Calculated properties

formula & space group & case & experiment & functional & remark & result \\
\hline
zinc-blende ZnSe & - & Ag-for-Zn substitution (Ag$_{\mathrm{Zn}}$), 1 in 16 & undoped ZnSe (sphalerite, F-43m): band gap 2.58 eV (at Γ) & MGGAC & - & calculated maximum gap around the Fermi energy 2.468 eV; calculated occupied-unoccupied gap 0.000 eV \\
GaNaK$_{2}$I$_{4}$ & P2/m & neutral vacant I site (Va$_{\mathrm{I}}$) (next to 2 Ga, 3 K and 1 Na), 32-atom cell & - & DFT-HSE06 & - & calculated maximum gap around the Fermi energy 2.143 eV; calculated occupied-unoccupied gap 1.172 eV; total spin magnetic moment of the cell 1 μ_B; highest spin moment of any atom 0.227 μ_B \\
rhombohedral BiAlO3 & R3c & Pt substituting for Bi, 1 in 8 & - & DFT-PBEsol & - & calculated maximum gap around the Fermi energy 0.671 eV; calculated occupied-unoccupied gap 0.671 eV \\
Ca3SiO & Imma & Cd substituting for Ca (11-fold site), 16.7% Cd & undoped Ca3SiO (Imma): band gap 0.87 eV (powder, diffuse reflectance) & r2SCAN+SOC & - & calculated maximum gap around the Fermi energy 0.253 eV; calculated occupied-unoccupied gap 0.253 eV \\
Cs2Bi2O5 & P1 & - & - & WC & - & calculated maximum gap around the Fermi energy 1.570 eV; calculated occupied-unoccupied gap 1.570 eV \\
Cd2SnO4 & Pbam & - & - & DFT-HSE06 & - & calculated maximum gap around the Fermi energy 2.049 eV; calculated occupied-unoccupied gap 2.049 eV \\
Cu2BiInSe4 & I-42m & - & - & DD-r2SCANH & - & calculated maximum gap around the Fermi energy 1.395 eV; calculated occupied-unoccupied gap 1.395 eV \\
HP-Bi$_{2}$O$_{3}$ & - & - & Bi2O3 (P21/c): band gap 2.9 eV & MS1 & - & calculated maximum gap around the Fermi energy 1.689 eV; calculated occupied-unoccupied gap 1.689 eV \\
BaFeS2O8 & P-3 & neutral O vacancy (3-fold site), 36-atom cell & - & r2SCAN+rVV10 & - & calculated maximum gap around the Fermi energy 1.568 eV; calculated occupied-unoccupied gap 0.905 eV \\
chalcopyrite GaCuSe$_{2}$ & - & - & band gap 1.63 eV & r2SCAN0 & - & calculated maximum gap around the Fermi energy 2.244 eV; calculated occupied-unoccupied gap 2.244 eV \\
stannite SnCdCu$_{2}$S$_{4}$ & I-42m & - & band gap 1.38 eV (tetragonal) & WC & - & calculated maximum gap around the Fermi energy 0.370 eV \\
Y2LuAlO6 & R-3, No. 148 & neutral H interstitial, supercell size: 30 atoms & - & ωB97X & doubtful & calculated maximum gap around the Fermi energy 5.426 eV \\
ilmenite-type ZnGeO3 & R-3 & Ta substituting for Zn, 25% Ta & - & DFT-HSE06 & - & calculated maximum gap around the Fermi energy 1.596 eV; calculated occupied-unoccupied gap 0.000 eV \\
AlSc$_{2}$YN$_{4}$ & R-3m & - & - & SCAN & - & calculated maximum gap around the Fermi energy 0.552 eV; calculated occupied-unoccupied gap 0.552 eV \\
KBrF$_{6}$ & R-3m & - & - & DFT-PBEsol & - & calculated maximum gap around the Fermi energy 3.873 eV; calculated occupied-unoccupied gap 3.873 eV \\
FeAs$_{2}$O & Pmc2$_{1}$ & - & - & r2SCAN0 & - & calculated maximum gap around the Fermi energy 2.364 eV; calculated occupied-unoccupied gap 2.364 eV; highest spin moment of any atom 3.394 μ_B \\
double perovskite ZnUBa$_{2}$O$_{6}$ & - & - & - & B3PW91 & - & calculated maximum gap around the Fermi energy 3.851 eV; calculated occupied-unoccupied gap 3.851 eV \\
BiSrNO$_{5}$ & P1 & neutral vacant O site (Va$_{\mathrm{O}}$) (site 5 of 6), 32-atom cell & - & r2SCAN+D3(BJ)-ATM & doubtful & calculated maximum gap around the Fermi energy 1.407 eV \\
corundum-type In$_{2}$O$_{3}$ & R-3c & Au-for-In substitution (Au$_{\mathrm{In}}$), 3.57% Au & undoped In2O3 (corundum type, R-3c): band gap 3.0 eV (approximate) & PBE0 & - & calculated maximum gap around the Fermi energy 2.358 eV; calculated occupied-unoccupied gap 2.358 eV; total spin magnetic moment of the cell 2 μ_B; highest spin moment of any atom 0.951 μ_B \\
Se2S & P21 & Cl substituting for Se (site 2 of 2), 1 in 24 & - & GW (G₀W₀@r2SCAN) & - & calculated maximum gap around the Fermi energy 1.348 eV; calculated occupied-unoccupied gap 1.126 eV \\
CrSrLiF$_{6}$ & P312 & - & - & DD-RSH-CAM & - & calculated maximum gap around the Fermi energy 12.37 eV; calculated occupied-unoccupied gap 12.37 eV; highest spin moment of any atom 2.922 μ_B \\
PdLiKCl$_{6}$ & P312 & - & - & PBE0 & - & calculated maximum gap around the Fermi energy 3.570 eV; calculated occupied-unoccupied gap 3.570 eV \\
Y2S3 & Pnma & - & Y2S3 (monoclinic, P21/m): band gap 2.58 eV & DFT-r2SCAN & - & calculated maximum gap around the Fermi energy 0.989 eV; calculated occupied-unoccupied gap 0.989 eV \\
HfAuN & R-3m & - & - & DFT-HSE06 & - & calculated maximum gap around the Fermi energy 0.278 eV; calculated occupied-unoccupied gap 0.278 eV \\